Simulation summary

HSE06 run on RuCo₂Ni [R3m] (remark: doubtful: the run may have ended in a false, metastable or unconverged electronic or spin state) finished: magnetization M = 1.5 μB per atom
HSE06 run on Pd₄Ag₂Cu₃ [C2/m], neutral Ag vacancy defect, 36-atom cell finished: near-Fermi-level density of states (DOS, window half-width ≈ 0.4 eV) = 0.308 states/eV per atom
PBEsol run on Ta₄C₂SbAs [P6̄m2] finished: bulk modulus = 216 GPa
r²SCAN+D3(BJ) run on HfZrSn2Se8 [P-1] finished: crystal density = 5.979 g/cm3, average nearest-neighbour interatomic distance = 2.680 Å, lattice parameter a = 6.621 Å, length of lattice vector b = 7.567 Å, c-axis length = 7.664 Å, average distance between Hf and its 6 nearest neighbours = 2.683 Å
r²SCAN run on Ba5Ta4O15 [P-3m1], Au substituting for Ta (3-fold site), 1 in 4 finished: calculated largest gap near EF = 1.758 eV, calculated highest occupied to lowest unoccupied eigenvalue gap = 1.758 eV [experiment: undoped Ba5Ta4O15 (P-3m1): band gap = 3.98 eV (powder, UV-vis diffuse reflectance)]
BEEF-vdW run on cobalt phosphoselenide [P2₁/c], (100)-oriented surface, 16.6 Å film (remark: doubtful: it includes the strain energy of another functional's geometry) finished: γ_surf = 0.6 J/m²
LDA+U run on VOF2 [Imm2], sheet, 1 layer finished: magnetization M = 0.2 μB per atom
r²SCAN run on CaIrGa₃ [I4mm], neutral Ca on the Ga site (8-fold site), 25-atom cell finished: near-Fermi-level density of states (DOS, window half-width ≈ 0.4 eV) = 0.441 states/eV per atom